Simulation summary

| Formula | Space group | System | Method | Remark | Theoretical band gap E_g [eV] | experiment |
|---|---|---|---|---|---|---|
| ScCuOS | R-3m | - | GW (G₀W₀@r2SCAN) | - | 2.40 | - |
| AgCu2Al2 | Cm, no. 8 | - | PBEsol | - | 0.00 | - |
| orthorhombic BaSi2 | - | - | r2SCAN | - | 1.04 | band gap = 1.3 eV (orthorhombic BaSi2 type, 300 K, indirect) |
| Fr2Ag3Au3S4 | P-1, no. 2 | - | r2SCAN | - | 2.02 | - |
| KNbSe3 | R-3, no. 148 | - | PBEsol | - | 0.94 | - |
| Cu2CdHfSe2Te2 | Fmm2, no. 42 | - | HSE06 | - | 1.56 | - |
| CrPd4Au | Pmmm, no. 47 | - | HISS | - | 0.00 | - |
| YNi3Ga2 | Cmmm, no. 65 | - | HISS | - | 0.00 | - |
| half-Heusler TiIrSb | F-43m, no. 216 | - | LDA | - | 0.80 | optical gap = 2.4 eV (diffuse reflectance) |
| ordered CdSe0.25Te0.75 | Amm2, no. 38 | - | M06-HF | - | 6.17 | - |
| PNO2F6 | Cmmm, no. 65 | pressure: 1 GPa | HSE06+D3 | - | 5.43 | - |
| HfMoS3Te | P3m1, no. 156 | +1.6% (0001) biaxial strain | HSE06 | - | 0.00 | - |
| GeSiC | Imm2, no. 44 | +3% [100] uniaxial strain | HSE06 | doubtful | 0.43 | - |
| NbGeAs | I4mm, no. 107 | - | LDA | - | 0.00 | - |
| C15 TaV2 | - | -2% [110] uniaxial strain | PBEsol | - | 0.00 | unstrained TaV2 (C-15, Fd-3m): band gap = 0 eV (a metal, no gap) |
| ordered Mg0.25Cd0.75S | P-43m, no. 215 | -2.4% (001) biaxial strain | HSE06 | - | 2.63 | - |
| ZrGeO4 | Cmmm, no. 65 | - | HSE06 | - | 3.08 | - |
| MgPd2Cu | Fm-3m | - | WC | - | 0.00 | - |
| SrTl2O2 | R-3m, no. 166 | - | HSE06+D3(BJ) | - | 2.42 | - |
| BaSrZnWO6 | F-43m, no. 216 | - | mBJ | - | 4.18 | BaSrZnWO6 (Fm-3m): band gap = 3.5 eV (powder, 295 K, diffuse reflectance) |
| ZrRh2Li | P4/mmm, no. 123 | [110], [001] shear strain component = +2.4% | HSE12 | - | 0.00 | - |
| ScInGa2N4 | R-3m | -2.4% biaxial strain in the (0001) plane | SCAN+rVV10 | - | 1.70 | - |
| TiWC2 | R3m, no. 160 | - | HSE03 | - | 0.00 | - |
| AgTl2AlF6 | Fm-3m, no. 225 | - | WC | - | 3.08 | - |